Simulation summary

Crystal  Space group  System  experiment  Method  Remark  Highest phonon wavenumber at q = 0 (without LO–TO splitting) [cm^-1]
TiNbRu$_{2}$  #225  -  -  SevenNet-0 (machine-learned potential)  without LO-TO splitting  166
GaH$_{2}$F  #123  -  -  DFT-r2SCAN  without LO-TO splitting  1840
PbSiP2  P3m1  -  -  PBE+D3  without LO-TO splitting  522
NiAs-type TiAs  -  +1.6% biaxial strain in (0001), no Poisson relaxation  -  DFT-r2SCAN  without LO-TO splitting  255
Be$_{2}$Cd$_{2}$Se$_{3}$Te  #156  -  -  DFT-PBEsol  without LO-TO splitting  531
ordered W$_{0.8}$Mo$_{0.2}$  #166  (0001) in-plane biaxial strain of +2%  -  EAM (force field)  without LO-TO splitting  254
ordered K$_{0.5}$Na$_{0.5}$F  #166  strained +6.75% in shear between [11-20] and [0001]  -  DFT-PBEsol  without LO-TO splitting  291
hexagonal close-packed Re  -  (11-20) in-plane biaxial strain of +1%  -  PET-OMat-S (machine-learned potential)  without LO-TO splitting  104
AlPO$_{4}$  #82  (001) in-plane biaxial strain of +1%  -  DFT-PBEsol  without LO-TO splitting  1095
MgNi  #221  -  -  PET-MAD-S 1.6 (machine-learned potential)  without LO-TO splitting  291
ordered Ge$_{0.2}$Si$_{0.8}$C  #156  -  -  MACE-MPA-0 (machine-learned potential)  without LO-TO splitting  845
BAs  -  free-standing 2D crystal  -  PET-OMat-S+D3(BJ) (machine-learned potential)  without LO-TO splitting  817
WC-type TaC  #187  -  -  DFT-r2SCAN  without LO-TO splitting  500
Pd4GeSi3  Pm  -  -  PET-OMat-S (machine-learned potential)  without LO-TO splitting  352
ordered In$_{0.25}$Ga$_{0.75}$Sb  #160  under 8 GPa  -  DFT-r2SCAN  without LO-TO splitting  251
Zn2SeTe  P3m1  -  -  PET-OMat-S (machine-learned potential)  without LO-TO splitting  196
Sn$_{2}$SiC$_{3}$  #8  -  -  PET-OMat-S (machine-learned potential)  without LO-TO splitting  1410
BaPbNb$_{2}$O$_{6}$  #123  -  -  DFT-PBEsol  without LO-TO splitting  582
HfNb$_{7}$N$_{8}$  #10  -  -  PET-OMat-S (machine-learned potential)  without LO-TO splitting  596
ordered Sc$_{0.5}$Al$_{0.5}$N  #12  (010) in-plane biaxial strain of -0.8%  -  DFT-PBEsol  without LO-TO splitting  722
Cr$_{3}$Mn$_{3}$Ge$_{2}$  #187  -  -  MACE-MPA-0 (machine-learned potential)  without LO-TO splitting  260
ordered AlTe$_{0.5}$Se$_{0.5}$  #186  -  -  r2SCAN+D3(BJ)  without LO-TO splitting  451
Li$_{2}$AgAs  #63  at the lattice parameters of Li$_{2}$AgSb  -  MACE-MPA-0 (machine-learned potential)  without LO-TO splitting  301
Mn$_{2}$CuAl  #47  -  -  MACE-MPA-0 (machine-learned potential)  without LO-TO splitting  288
CuSnO$_{3}$  #155  -  -  DFT-PBEsol  without LO-TO splitting  619
NbMoCo$_{10}$  #148  -  -  SevenNet-0 (machine-learned potential)  without LO-TO splitting  256
YLuAl2O6  P-3m1  -  -  DFT-PBEsol  without LO-TO splitting  839
alpha-cristobalite SiO2  P41212  -1.5% uniaxial strain along [001]  unstrained SiO2 (P41212): highest zone-centre phonon = 1196 cm⁻¹ (powder, infrared spectroscopy)  optB88-vdW  without LO-TO splitting  1087
TaSi$_{5}$C$_{6}$  #156  -  -  GFN1-xTB (tight binding)  without LO-TO splitting  813
BaCl$_{2}$  #62  (100) in-plane biaxial strain of -1.5%  -  DFT-PBEsol  without LO-TO splitting  212
L10 TiGa  -  (001) in-plane biaxial strain of +2.4%  -  SCAN  without LO-TO splitting  232
ZnSnO$_{3}$  #161  -  -  DFT-PBE  without LO-TO splitting  641